Computed values

cubic MnFeNi6 (Fm-3m, no. 225), -2.25% biaxial strain in the (001) plane | DFT (PBE) | density of states within about 0.2 eV of the Fermi energy 0.769 states/eV per atom | spin polarization P close to the Fermi level -30.74 % | largest local spin magnetic moment μ_spin 3.035 Bohr magnetons
monoclinic CuIn2Sn2 (C2/c, no. 15), -0.5% biaxial strain in the (100) plane | DFT (PBEsol) | maximum distance from Sn to its first-shell neighbors 2.737 Å | strain along the (100) plane normal 0.340 %
cubic Sr2TiFeO6 (Fm-3m, no. 225) | HSE06 hybrid DFT (remark: doubtful: the run may have ended in a false, metastable or unconverged electronic or spin state) | calculated VBM–CBM gap 0.00 eV
10H-SiC (P3m1, no. 156), -3.6% uniaxial strain along [0001] | PET-OMat-S (machine-learned potential) | ΔE vs. the undeformed cell 23.22 meV per atom | applied uniaxial stress (σ > 0 for tension) -19.82 GPa
CdZn2Te3 (P3m1) | DFT (PBE) (remark: without LO-TO splitting) | highest optical phonon frequency at Γ 176 cm⁻¹
hexagonal Mn6RuPd (P-6m2, no. 187) | DFT-LDA (remark: doubtful: it includes the strain energy of another functional's geometry) | formation energy per atom -0.02 eV per atom
InGaS2, ultrathin sheet, +1% uniaxial strain along a shortest lattice vector, other dimensions held | DFT (PBE) (remark: doubtful) | smallest first-neighbour distance of gallium 2.336 Å
anatase (TiO2), +1% uniaxial strain along [001] | rigid-ion Morse (force field) | ΔE vs. the undeformed cell 0.445 meV per atom | applied uniaxial stress (σ > 0 for tension) 1.240 GPa
B2 TiAu (Pm-3m) | r2SCAN meta-GGA | density of states within about 0.2 eV of the Fermi energy 0.755 states/eV per atom | avg. Fermi velocity vF 3.633 10⁵ m/s | spin polarization P close to the Fermi level 16.68 % | largest local spin magnetic moment μ_spin 0.821 Bohr magnetons [experiment: TiAu (orthorhombic Pmma): ordered moment = 0.15 μB (for Ti, neutron diffraction)]
half-Heusler MnPtSb | r2SCAN meta-GGA | density of states within about 0.2 eV of the Fermi energy 0.298 states/eV per atom | avg. Fermi velocity vF 8.170 10⁵ m/s | spin polarization P close to the Fermi level 44.63 % | largest local spin magnetic moment μ_spin 4.029 Bohr magnetons [experiment: ordered moment = 4.02 μB (for Mn, the spin part alone, by x-ray magnetic circular dichroism)]
BaMn3Ni4O12 (Im-3) | r2SCAN meta-GGA | net spin moment 0.75 μB per atom
tetragonal GaSnTe2 (P4/mmm, no. 123) | r2SCAN meta-GGA | density of states within about 0.2 eV of the Fermi energy 0.495 states/eV per atom | avg. Fermi velocity vF 6.117 10⁵ m/s
orthorhombic CuCoPtNi (Pmmm, no. 47) | PET-OMat-S (machine-learned potential) | arithmetic mean of the Voigt and Reuss shear moduli 73.69 GPa | VRH-averaged elastic modulus E 193.4 GPa
Ge2BiGaS5 (P3m1) | rev-vdW-DF2 | volume per atom 21.2 Å3/atom
tetragonal HfCd3 (I4/mmm, no. 139) | MACE-MPA-0 (machine-learned potential) | formation energy per atom 0.06 eV per atom
hexagonal close-packed Mg | r2SCAN meta-GGA | lowest zone-center optical phonon frequency (negative if imaginary) 134.1 cm⁻¹
monoclinic TaNbO4 (P2_1/c, no. 14), -1.5% biaxial strain in the (010) plane | r2SCAN meta-GGA | maximum distance from O to its first-shell neighbors 2.090 Å | strain along the (010) plane normal 1.742 %
cobalt pentlandite (Co9S8), +2% biaxial strain in the (001) plane | WC | density of states within about 0.4 eV of the Fermi energy 0.458 states/eV per atom
tetragonal Ag3Ga4 (I4/mmm, no. 139) | PET-OMAD-S (machine-learned potential) (remark: without LO-TO splitting) | highest optical phonon frequency at Γ 159 cm⁻¹
rhombohedral MgHgS2 (R3m, no. 160) | MACE-MPA-0 (machine-learned potential) | volume per atom 25.1 Å3/atom
MoSSe, ultrathin sheet, -2% biaxial strain in its plane | PBE0@PBE (remark: doubtful) | VBM depth below vacuum 5.68 eV
monoclinic Al6N5P (Cm, no. 8), -3% biaxial strain in the (001) plane, other dimensions held | r2SCAN meta-GGA | calculated VBM–CBM gap 0.96 eV
CuPt-type InGaAs2, +4.5% biaxial strain in the (0001) plane, other dimensions held | PET-OMat-S (machine-learned potential) | ΔE vs. the undeformed cell 39.09 meV per atom | average of the two in-plane principal stresses (tension taken as positive) 4.657 GPa
tetragonal Li4PbSe2I2 (P4/mmm, no. 123), +3.6% uniaxial strain along [100] | DFT (PBE) (remark: without LO-TO splitting) | highest optical phonon frequency at Γ 412 cm⁻¹